First-principles data

RhPbRbF6 (F-43m)
functional: WC
hole conductivity effective mass (directional harmonic mean): 5.237 m_e

Ag3Ca4Ge (R-3m), at p = 4.5 GPa
functional: DFT (PBEsol)
mean density of states in a window of roughly ±0.2 eV centred on EF: 0.407 states/eV per atom

Co2SrBaO6 (P4/mmm), starting from the P4/m structure
functional: DFT (PBEsol)
heat of formation: -1.7 eV/atom

Pt2Mo-type VNi2 (Immm), +1.2% biaxial strain in the (001) plane
functional: PET-OMAD-S (machine-learned potential)
volume: 11 Å³/atom
expt.: unstrained VNi2 (Immm): volume 11.57 Å³/atom (diffraction)

Xe (Fm-3m)
functional: HSE06+D3
volume: 72 Å³/atom

Au3AlSbBi (P21/m)
functional: hybrid DFT (HSE06)
calculated band gap Eg: 0.0 eV

InAsS4 (I-4)
functional: PET-OMat-S (machine-learned potential)
B0: 13 GPa

AuIrS4 (P2/m), +2.25% biaxial strain in (001), no Poisson relaxation
functional: DFT (PBEsol)
hole conductivity effective mass (directional harmonic mean): 0.599 m_e
strain-induced change in total energy: 11.68 meV atom⁻¹
mean in-plane stress (negative in compression): 4.327 GPa

AuPt5P (P4/mmm)
functional: MS1
heat of formation: -0.1 eV/atom

AlLi2Ba (Cmcm)
functional: DFT (PBEsol)
mean density of states in a window of roughly ±0.2 eV centred on EF: 0.789 states/eV per atom

CrMgRbI6 (P312)
functional: PET-OMat-S (machine-learned potential)
volume: 44 Å³/atom

PdMo3 (Pm-3n)
functional: DFT (PBEsol)
B0: 270 GPa

SnHg2Cu4GeSe8 (Amm2)
functional: MACE-MPA-0 (machine-learned potential)
B0: 51 GPa

CO2 (C2/c), at p = 1.5 GPa
functional: rVV10
hole conductivity effective mass (directional harmonic mean): 2.733 m_e

Sr2N (R-3m)
functional: rev-vdW-DF2
volume: 30 Å³/atom

GePTe3 (R-3)
functional: MACE-MPA-0+D3(BJ) (machine-learned potential)
volume: 28 Å³/atom

Al2In3N2P3 (R3m), biaxial ε∥ = -1%, (0001) plane
functional: DFT (PBEsol)
volume: 19 Å³/atom

Bi2SSe2 (C2/m)
functional: PET-MAD-S 1.6 (machine-learned potential)
heat of formation: -0.4 eV/atom

Fe3As2O8 (P-1), -2% biaxial strain in the (001) plane
functional: DFT (PBEsol)
volume: 12 Å³/atom

gamma-Li3PO4, biaxial ε∥ = +2%, (010) plane
functional: DFT (r2SCAN)
strain-induced change in total energy: 2.904 meV atom⁻¹
mean in-plane stress (negative in compression): 2.377 GPa

ε1-Cu3Ge (Pmmn)
functional: DFT (PBEsol)
mean density of states in a window of roughly ±0.2 eV centred on EF: 0.274 states/eV per atom

SnMoSe4 (C2/m)
functional: rev-vdW-DF2
reflectivity R(λ = 589 nm): 32.95 %
refractive index at 589 nm: 2.614
extinction coefficient at 589 nm: 1.592
refractive index at 193 nm: 1.283
extinction coefficient at 193 nm: 2.236

HT-CuCN, at the lattice parameters of AgCN
functional: MACE-MPA-0+D3(BJ) (machine-learned potential)
Hill-averaged shear modulus GH: 12.77 GPa
polycrystalline Young's modulus (Hill): 29.54 GPa
second-order elastic constant C11: 11.62 GPa
second-order elastic constant C12: 7.38 GPa
second-order elastic constant C13: -9.42 GPa
second-order elastic constant C33: 186.8 GPa

Ti3Au2In (P4/mmm), at 4 GPa
functional: DFT (PBEsol)
volume: 17 Å³/atom